crystal; space group; system; theory; remark; result; measured
NaBeAs; P6_3/mmc; (11-20) surface plane, film thickness 5.7 Å; LAK; -; EA 3.09 eV; -
ReTcO6; P4/mmm; neutral v_{O} defect (next to 2 Re), 32-atom simulation cell, with respect to the elemental phases; DFT-PBEsol; -; ΔEf 3.62 eV; -
Co2NiSi6; I4/mmm; (100) surface plane, film thickness 7.5 Å; DFT-PBE; doubtful: it includes the strain energy of another functional's geometry; specific surface energy 1.59 J/m2; -
VPtSe2Te2; Cm; nanosheet, 2 layers thick; PBE+D3(BJ); -; "density of states N(E) averaged over approximately EF ± 0.2 eV 0.519 states/eV per atom; spin polarisation of the electronic states near the Fermi level 50.40 %; largest local spin magnetic moment μ_spin 0.919 μ_B"; -
Ruddlesden–Popper Sr3Ti2O7; -; neutral v_{Ti} defect, calculated in a cell of 24 atoms; DFT-HSE06; -; "calculated largest eigenvalue gap in the neighborhood of the Fermi level 1.257 eV; calculated electronic gap between occupied and empty levels 0.000 eV; total spin moment ms of the cell 4 μ_B; largest local spin magnetic moment μ_spin 0.752 μ_B"; undoped Sr3Ti2O7 (layered perovskite, I4/mmm): band gap 3.2 eV
Mo; Im-3m; (110) surface, 4.5 Å film; PET-OMat-S (machine-learned potential); -; specific surface energy 2.65 J/m2; Mo (bcc, Im-3m): mean surface energy 2.2 J/m²
Sr2N; R-3m; (11-20) surface, 9.5 Å film; DFT-PBE; -; density of states N(E) averaged over approximately EF ± 0.2 eV 0.392 states/eV per atom; -
Ge2SSe; Pmc2_1; nanosheet, thickness 1 layer; HSE06@PBE; -; calculated electronic band gap 1.79 eV; bulk Ge2SSe (alloy, Pnma): band gap 1.38 eV (polarised absorption and photoreflectance)
CrSb2; Pnnm; (001) surface, 7.8 Å film; DFT-PBE; not the ground state; magnetic moment 1.08 Bohr magnetons per atom; -
V2NbWO8; Imm2; -; DFT-r2SCAN; -; "density of states N(E) averaged over approximately EF ± 0.4 eV 0.278 states/eV per atom; spin polarisation of the electronic states near the Fermi level 66.59 %; largest local spin magnetic moment μ_spin 1.502 μ_B"; -
hcp Co; -; -; MACE-MPA-0 (machine-learned potential); -; atomic volume 10.9 Å³/atom; volume 11.08 Å³/atom (diffraction)
HfZrW4; F-43m; neutral W-on-Zr antisite, 24-atom cell; optB88-vdW; -; density of states N(E) averaged over approximately EF ± 0.4 eV 0.496 states/eV per atom; -
LaNi2Ge2; I4/mmm; (100) surface plane, film thickness 8.3 Å; PET-MAD-S 1.6 (machine-learned potential); -; specific surface energy 1.32 J/m2; -
AlGe10Si; P1; two dopants in close proximity; GFN1-xTB (tight binding); -; pair interaction energy E_int (negative values indicate attraction) 0.240 eV; -
Co3B; Pnma; (010) surface plane, film thickness 9.8 Å; DFT (LDA); -; magnetic moment 0.83 Bohr magnetons per atom; -
VTaO4; Cmmm; neutral Va_{Ta} defect, calculated in a cell of 24 atoms; DFT-PBE; -; "density of states N(E) averaged over approximately EF ± 0.4 eV 0.236 states/eV per atom; spin polarisation of the electronic states near the Fermi level 76.96 %; total spin moment ms of the cell 2.999 μ_B; largest local spin magnetic moment μ_spin 1.004 μ_B"; -
HfPtS2Se2; Pm; -; rev-vdW-DF2; -; formation energy per atom -0.92 eV/atom; -
CdMgO2; P3m1; Sb substituting for Mg, 1 in 9; DFT-PBE; -; "calculated largest eigenvalue gap in the neighborhood of the Fermi level 0.944 eV; calculated electronic gap between occupied and empty levels 0.000 eV"; -
WTa3O8; Cmmm; (010) surface plane, film thickness 10.6 Å; DFT-PBE; -; "nearest-neighbor distance averaged over all atoms 1.987 angstrom; geometric slab thickness excluding atomic radii 9.909 angstrom; closest atom–atom distance 1.894 angstrom"; -
bcc Fe; Im-3m; (111) surface, 6.5 Å film; DFT-PBE; -; work function Φ 3.95 eV; work function 4.3 eV (single crystal, (111) face)
SrAg2; Imma; (110) surface plane, film thickness 10.3 Å; PBE+D3(BJ); -; work function Φ 3.16 eV; -
SiGeO4; Cmmm; neutral v_{Ge} defect, 24-atom simulation cell, -2.25% equibiaxial strain parallel to (001), a {001} plane of the underlying tetragonal lattice; DFT-PBEsol; -; "average nearest-neighbor outward relaxation at the defect site 0.053 angstrom; largest displacement of a host atom 0.120 angstrom"; -
YCo2Au2As2; Pm; -; AM05; doubtful; largest local spin magnetic moment μ_spin 0.023 μ_B; -
FeB-type MnB; Pnma; (001) surface, 8.1 Å film; DFT-r2SCAN; -; "density of states N(E) averaged over approximately EF ± 0.2 eV 0.497 states/eV per atom; spin polarisation of the electronic states near the Fermi level -2.05 %; largest local spin magnetic moment μ_spin 3.153 μ_B"; -
Na2AlInSi4O12; C2; -; DFT-PBE; -; "density 3.635 g cm⁻³; nearest-neighbor distance averaged over all atoms 1.746 angstrom; lattice constant a 9.806 angstrom; unit cell dimension b 8.943 angstrom; c 5.390 angstrom; β (conventional cell) 108.0 °"; -
GaAlBi2; P3m1; (11-20) surface plane, film thickness 4.5 Å; DFT-PBEsol; -; ionisation energy 4.76 eV; -
Ga2AlInAs2Sb2; Pm; -; DFT-HSE06; -; calculated electronic band gap 0.93 eV; -
cubic ScN; -; (110) surface plane, film thickness 11.1 Å; AM05; doubtful: it includes the strain energy of another functional's geometry; specific surface energy 3.00 J/m2; -
HfP; Fm-3m; -; DFT (LDA); -; "density of states N(E) averaged over approximately EF ± 0.2 eV 0.416 states/eV per atom; average Fermi velocity 8.817 10⁵ m/s"; -
Al3GaP3As; Cm; -; DFT-PBEsol; -; total (electronic + ionic) dielectric constant 11.4; -
TiTaNbAl9; Fmm2; -; DFT-r2SCAN; -; "lattice constant a 5.413 angstrom; unit cell dimension b 8.555 angstrom; c 16.23 angstrom"; -
NbWMoC3; Amm2; (010) surface plane, film thickness 7.4 Å; DFT-PBEsol; -; density of states N(E) averaged over approximately EF ± 0.2 eV 0.506 states/eV per atom; -